{"compound": "Hf3TiO8", "space_group": "I-42m", "method": "PBEsol", "volume [Å³ per atom]": 10.7}
{"compound": "AlCu", "space_group": "P4/mmm", "method": "PBEsol", "volume [Å³ per atom]": 13.1, "experimental value": "AlCu (C2/m): volume 14.03 Å³/atom (diffraction)"}